{"compound": "Ga5AlP4As2", "space_group": "P3m1", "system": "-1.6% uniaxial strain along [11-20]", "method": "HSE06@PBE", "calculated bandgap [eV]": 0.92}
{"compound": "AgCuPdSn", "space_group": "Pmm2", "method": "PBEsol", "ΔEf [eV per atom]": -0.18}
{"compound": "Rb2Mn2O3F2", "space_group": "C2/m", "method": "r²SCAN", "total magnetic moment per atom [μ_B/atom]": 0.89}
{"compound": "Ti2SiC", "space_group": "P-6m2", "method": "PBEsol", "calculated bandgap [eV]": 0.00}
{"compound": "VCo2NiSi2", "space_group": "Pmc21", "system": "+2.4% biaxial strain in the (001) plane, other dimensions held", "method": "LDA", "total magnetic moment per atom [μ_B/atom]": 0.35}
{"compound": "KNbSe3", "space_group": "R3m", "system": "at 3 GPa", "method": "r²SCAN", "average volume per atom [Å3/atom]": 26.0}
{"compound": "ilmenite-type ZnSiO3", "space_group": "R-3", "method": "rigid-ion Morse (force field)", "average volume per atom [Å3/atom]": 9.1, "experiment": "ZnSiO3 (C2/c): volume = 11.05 Å³/atom (diffraction)"}
{"compound": "Cs2LiInBr6", "space_group": "Fm-3m", "method": "PBE", "ρ [g/cc]": 4.219, "mean nearest-neighbour distance [Å]": 2.975, "a [Å]": 11.09, "mean distance between the lithium site and the 6 closest atoms [Å]": 2.820}
{"compound": "Na9Ga4", "space_group": "Cmcm", "system": "+1% biaxial strain in the (001) plane", "method": "PBEsol", "ΔE vs. the undeformed cell [meV per atom]": 0.712, "average in-plane stress (σxx + σyy)/2 (tensile > 0) [GPa]": 0.437}
{"compound": "SrTl", "space_group": "Pm-3m", "system": "-1.2% biaxial strain in the (001) plane", "method": "PBEsol", "ρ [g/cc]": 7.552, "mean nearest-neighbour distance [Å]": 3.468, "shortest Tl–neighbor distance in the first coordination shell [Å]": 3.468, "maximum first-shell bond length around thallium [Å]": 3.468, "out-of-plane strain ε⊥ for the (001) orientation [%]": 0.943}
{"compound": "TiGe2 (titanium digermanide)", "space_group": "Cmcm", "method": "optB88-vdW", "density of states within about 0.2 eV of the Fermi energy [states/eV per atom]": 0.349, "energy relative to the Fddd phase [meV per atom]": -1.64}
{"compound": "SiO2 (silica)", "space_group": "P6322", "system": "+2.4% biaxial strain in the (0001) plane", "method": "PBEsol", "average volume per atom [Å3/atom]": 16.6, "experiment": "unstrained SiO2 (P3121): volume = 12.58 Å³/atom (diffraction)"}
{"compound": "Co3Pt2Pd3", "space_group": "P4mm", "method": "EAM (force field)", "remark": "without LO-TO splitting", "highest-frequency Γ mode without LO–TO splitting [cm⁻¹]": 257}
{"compound": "MgPtTiO4", "space_group": "Imma", "method": "rSCAN", "remark": "doubtful: it includes the strain energy of another functional's geometry", "ΔEf [eV per atom]": -2.24}
{"compound": "ScGa2AlO6", "space_group": "R3", "method": "PBEsol", "elastic-constant Debye temperature TD [K]": 665.7}
{"compound": "WMoS2Se2", "space_group": "P3m1", "system": "-3% biaxial strain in the (0001) plane", "method": "GFN1-xTB (tight binding)", "remark": "doubtful: it relaxed to a cell whose proportions differ from the given one's by over 8%", "average volume per atom [Å3/atom]": 17.2}
{"compound": "In3Ga2AlN6", "space_group": "P3m1", "method": "PBE", "remark": "doubtful: it includes the strain energy of another functional's geometry", "ΔEf [eV per atom]": -0.26}
{"compound": "Hf2Zr3O10", "space_group": "I4/mmm", "system": "+2.25% biaxial strain in the (001) plane, other dimensions held", "method": "PBE", "mean nearest-neighbour distance [Å]": 2.238, "shortest O–neighbor distance in the first coordination shell [Å]": 2.235, "maximum first-shell bond length around oxygen [Å]": 2.247}
{"compound": "GeSi3", "space_group": "P2/m", "system": "+1% uniaxial strain along [100]", "method": "HSE06@PBE", "calculated Eg (direct) [eV]": 1.014}
{"compound": "BaNiSe2", "space_group": "R-3m", "system": "-1% biaxial strain in the (0001) plane", "method": "PBEsol", "largest on-site spin moment [Bohr magnetons]": 1.107, "ΔE vs. the undeformed cell [meV per atom]": 1.431, "average in-plane stress (σxx + σyy)/2 (tensile > 0) [GPa]": -0.940}
{"compound": "TiNbC2", "space_group": "P4/mmm", "method": "PET-OMat-S (machine-learned potential)", "ΔEf [eV per atom]": -0.73}
{"compound": "ZnSiN2", "space_group": "P3m1", "method": "HSE06", "calculated bandgap [eV]": 2.00}
{"compound": "YPtZn", "space_group": "I4mm", "system": "+0.75% shear strain between [001] and [100]", "method": "LDA", "density of states within about 0.2 eV of the Fermi energy [states/eV per atom]": 0.454, "average band velocity magnitude at EF [10⁵ m/s]": 5.236}
{"compound": "BaZn2F6", "space_group": "P-3m1", "method": "PBEsol", "ρ [g/cc]": 5.149, "mean nearest-neighbour distance [Å]": 2.111, "a [Å]": 4.039, "c [Å]": 17.44, "mean distance between the zinc site and the 8 closest atoms [Å]": 2.277}
{"compound": "2H-SiGe", "system": "+1.5% biaxial strain in the (0001) plane", "method": "PET-OMAD-S (machine-learned potential)", "ΔE vs. the undeformed cell [meV per atom]": 5.080, "average in-plane stress (σxx + σyy)/2 (tensile > 0) [GPa]": 2.492}
{"compound": "6H-barium titanate", "system": "+2% uniaxial strain along [1-100]", "method": "HSE06+D3(BJ)-ATM", "calculated bandgap [eV]": 3.21, "experiment": "unstrained BaTiO3 (P4mm): band gap = 3.15 eV"}
{"compound": "Pb2HfNbO6", "space_group": "P4/mmm", "system": "+2.4% biaxial strain in the (110) plane", "method": "PBEsol", "average volume per atom [Å3/atom]": 14.0}
{"compound": "Sr2RuSnO6", "space_group": "I4/m", "system": "+1.6% uniaxial strain along [001], other dimensions held", "method": "PBEsol", "density of states within about 0.2 eV of the Fermi energy [states/eV per atom]": 0.467, "spin polarisation near the Fermi level [%]": -98.58, "largest on-site spin moment [Bohr magnetons]": 1.364}
{"compound": "Sc2AlBiO6", "space_group": "R3", "system": "R3 order with 25% unlike pairs", "method": "PBEsol", "average volume per atom [Å3/atom]": 11.5}
{"compound": "ScIn2GaO6", "space_group": "R3", "system": "-3% biaxial strain in the (0001) plane", "method": "PBEsol", "calculated bandgap [eV]": 2.42}
{"compound": "Sc4InAlN6", "space_group": "C2/m", "system": "+2% uniaxial strain along [001]", "method": "PBE", "remark": "without LO-TO splitting", "highest-frequency Γ mode without LO–TO splitting [cm⁻¹]": 649}
{"compound": "HfVN2", "space_group": "P4/mmm", "method": "PBE", "remark": "not the ground state", "total magnetic moment per atom [μ_B/atom]": 0.38}